According to DFT-PBEsol, monoclinic Al5InP4As2 [Cm, #8] has a mean distance from In to its 4 nearest neighbours of 2.525 Å and a mean distance from Al to its 4 nearest neighbours of 2.411 Å.
At the DFT-r2SCAN level, NbV5Ga2 [P-4m2] shows a density of states within about 0.4 eV of the Fermi level of 1.273 states/eV per atom.
At the DFT (LDA) level, the neutral Va_Zn defect in spinel ZnGa2O4 [Fd-3m, #227] (simulation box of 28 atoms) shows a calculated widest gap near the Fermi level of 2.355 eV and a calculated gap between filled and empty levels of 0.000 eV.
At the optB88-vdW level, a 2D slab of orthorhombic ordered W0.5Mo0.5Te2 [Pmn2_1, #31] (1-layer) shows a density of states within about 0.2 eV of the Fermi level of 0.192 states/eV per atom.
At the SevenNet-0+D3(BJ) (machine-learned potential) level, the (11-20) surface of KO3Br [R3m] (14.8 Å film) shows a surface energy of 0.27 J/m2.
According to WC, orthorhombic TaW2(001) [Fmmm, #69] (film thickness 20.3 Å) has a work function of 4.59 eV.
At the PET-OMat-S (machine-learned potential) level, a sheet of HfVSe4 [C2/m] (1 layer) (remark: doubtful: it includes the strain energy of another functional's geometry) shows an energy of formation of -0.96 eV/atom.
According to DFT-PBEsol, Ga substituting for Ir in ThIr [Cmcm] (1 in 12) has a substitution energy of 0.94 eV.
At the DFT-r2SCAN level, tetragonal GeSc2Te4(100) [I-4m2, #119] (film thickness 14.6 Å) shows a calculated smallest direct gap of 0.857 eV.
At the PET-OMat-S (machine-learned potential) level, LiBeBO3 [P-1] shows a volume of 8.8 Å³/atom. When it is measured, the volume is 8.54 Å³/atom (293 K, diffraction).
At the DFT-PBEsol level, the neutral Va_Ge defect (site 4 of 5) in monoclinic ordered Ge2.5Si0.5N4 [Pm, #6] (supercell size: 28 atoms, reference: pure elements) shows a defect formation energy of 9.29 eV.
At the HSEsol level, a 2D slab of CrNbSe2S2 (remark: doubtful: this k-mesh is coarse for a metal) shows a work function of 5.78 eV.
At the DFT-PBE level, orthorhombic ordered Mg0.5CdZn0.5SO [Amm2, #38] shows a lattice constant a of 3.811 Å, a lattice constant b of 8.785 Å and a lattice constant c of 9.359 Å.
According to DFT-PBEsol, a 2D slab of hexagonal NbS2 [P6_3mc, #186] (3-layer-thick film) has a density of states within about 0.2 eV of the Fermi level of 0.575 states/eV per atom.
According to WC, the neutral As_i defect in cubic ordered InAs0.75P0.25 [P-43m, #215] (simulation box of 32 atoms) (remark: doubtful: the moment doesn't fit the electron count, so bands are partly filled on this k-mesh) has a net spin moment of the cell of 0.853 μB and a largest spin moment on one atom of 0.288 μB.
At the DFT-PBE level, monoclinic ordered Hf0.5Zr0.5O2 [P2_1, #4] shows a volume of 11.8 Å³/atom.